DFT results

| Formula | Space group | System | Functional | Volume [Å³/atom] | measured |
|---|---|---|---|---|---|
| CaIn2Si2 | P4mm | +1.5% uniaxial strain along [001] | PET-OMat-S (machine-learned potential) | 28.7 | - |
| cadmium manganese telluride (CdMnTe2) | Cm, monoclinic | uniaxial strain ε = -1.5% along [010] | PET-OMat-S (machine-learned potential) | 33.9 | - |
| HfVTiN3 | P-3m1 | P-3m1 order with 0% unlike pairs | DFT-PBEsol | 9.7 | - |
| Zn2SSe | P3m1 | at 2 GPa | Stillinger-Weber (force field) | 20.8 | - |
| cubic Rb2SiF6 | - | uniaxial strain ε = -0.5% along [001] | DFT-r2SCAN | 16.5 | - |
| GeBiInSe4 | I-4m2 | - | PET-OMAD-S (machine-learned potential) | 25.2 | - |
| MgHgZnTe3 | P3m1 | - | PET-OMAD-S (machine-learned potential) | 31.9 | - |
| Sn5S4Se6 | P-3m1 | - | rev-vdW-DF2 | 24.9 | - |
| S | Pmma, orthorhombic | - | PET-MAD-S 1.6 (machine-learned potential) | 19.9 | S (Fddd): volume 26.15 Å³/atom (293 K, diffraction) |
| tetragonal ZrO2 | - | uniaxial strain ε = +2% along [110] | DFT (LDA) | 10.9 | unstrained ZrO2 (P42/nmc): volume 11.16 Å³/atom (diffraction) |
| WVSeTe3 | P3m1, trigonal | (0001) in-plane biaxial strain of -1.2% | rev-vdW-DF2 | 23.6 | - |
| Hf2V2Si3Ge | Pm, monoclinic | - | DFT-r2SCAN | 15.4 | - |
| intermetallic KMgBi | P4/nmm, tetragonal | - | PBE+D3 | 33.5 | - |
| Al3As2Sb | Cm | - | DFT-PBEsol | 24.9 | - |
| YScIr4 | F-43m | - | DFT-PBEsol | 17.0 | - |
| α-CuInSe2 | - | (001) in-plane biaxial strain of +0.5% | DFT-PBEsol | 24.2 | unstrained CuInSe2 (I-42d): volume 24.24 Å³/atom (diffraction) |
| ordered Fe2As0.5P0.5 | P4mm, tetragonal | - | SevenNet-0 (machine-learned potential) | 12.0 | - |
| CuH2AsO4 | Pna21, orthorhombic | - | DFT-PBE | 13.0 | - |
| ZrHfSi2 | Pmmm | - | DFT-PBEsol | 17.3 | - |
| intermetallic Ni2CuSn | F-43m, cubic | - | WC | 12.9 | Ni2CuSn (Fm-3m): volume 13.05 Å³/atom (diffraction) |
| Cs2CdS2O6 | R-3m, rhombohedral | P = 3 GPa | DFT-PBE | 17.5 | - |
| ScGa2AlO6 | Cm | - | DFT-PBE | 11.2 | - |
| Cd3ZnSe2Te2 | P3m1, trigonal | - | Stillinger-Weber (force field) | 29.2 | - |
| hafnium tungsten titanium nitride (Hf3WTi2N6) | C2/m, monoclinic | - | PET-OMAD-S (machine-learned potential) | 10.5 | - |